According to DFT-LDA, NiTi₄Zn (space group P4/mmm) (remark: doubtful: it includes the strain energy of another functional's geometry) has an E_form of -0.24 eV per atom. According to DFT (PBEsol), LaNiO₃ (space group Imma) has an average DOS within approximately ±0.4 eV of the Fermi level of 0.406 states/eV per atom. At the rev-vdW-DF2 level, C₂SiTi₃ MAX phase shows a computed VBM–CBM gap of 0.00 eV. Experimentally, C2SiTi3 (P63/mmc) has a band gap of 0 eV (a metal, no gap). At the DFT (PBEsol) level, Cu₂GeSnY₂ (space group P6̄m2) shows a density of 6.920 g/cm³, an average nearest-neighbor distance of 2.680 angstrom, a unit cell dimension a of 4.314 angstrom, a c lattice constant of 7.389 angstrom and a mean bond length between the Y site and its 12 nearest neighbours of 3.101 angstrom.